With r²SCAN+SOC, we obtain for the (110) CaAgGe2 surface in Pnma (9.2 Å film) (remark: doubtful) a density of states within about 0.2 eV of the Fermi level of 0.300 states/eV per atom.

In experiments on Mn3Ge (Pm-3m), the ordered moment is 0.87 μB (powder, for Mn, saturation magnetisation per Mn). Calculations on L12 Mn3Ge with r²SCAN+rVV10 yield a density of states within about 0.4 eV of the Fermi level of 0.733 states/eV per atom, a spin polarisation near the Fermi level of -33.37 % and a largest spin moment on one atom of 3.219 μB.

With DFT (PBEsol), we obtain for V_Cl[0] (next to 1 Cs, 3 K and 2 Rb) in CsRbK2Cl4 in P2/m (32-atom cell) a computed widest gap near the Fermi level of 4.040 eV and a computed gap between filled and empty levels of 0.163 eV.

With rev-vdW-DF2, we obtain for the (010) Sr5Ca2 surface in C2/m (8.7 Å film) (remark: doubtful: it includes the strain energy of another functional's geometry) a surface energy of 0.41 J/m2.

With PET-OMat-S (machine-learned potential), we obtain for Hf3TaMn4 in P4/mmm a volume of 15.4 Å³/atom.

With hybrid DFT (HSE06), we obtain for ScGaAl6N8 in Pm a computed widest gap near the Fermi level of 4.987 eV and a computed gap between filled and empty levels of 4.987 eV.

With PET-OMAD-S (machine-learned potential), we obtain for the (11-20) Mg2Cd3Te5 surface in R3m (6.9 Å film) a surface energy of 0.31 J/m2.

With hybrid DFT (HSE06), we obtain for a thin (001)-oriented layer of Pt2Cu (about 11 Å thick, with Ni for the outermost Pt) a work function of 3.84 eV.

Calculations on Sb_Pb in Y3PbC in Pm-3m (1 in 8) with DFT (LDA) yield a density of states within about 0.4 eV of the Fermi level of 0.449 states/eV per atom.

With MACE-MPA-0 (machine-learned potential), we obtain for Ba5SSe4 in Immm a lowest optical phonon at the zone centre (negative if imaginary) of 51.40 cm⁻¹.

In the lab, Al7As4Sb3 (alloy, F-43m) shows a band gap of 1.64 eV (film, photocurrent spectrum). With rSCAN, we obtain for Sb_As[0] (site 1 of 4) in Al7As4Sb3 in Cm (28-atom cell) a computed widest gap near the Fermi level of 1.127 eV and a computed gap between filled and empty levels of 1.127 eV.

With hybrid DFT (HSE06), we obtain for V_Sb[0] in Zr6RhSb2 in P31m (27-atom cell, from the pure elements) (remark: doubtful: it includes the strain energy of another functional's geometry) a formation energy of 4.89 eV.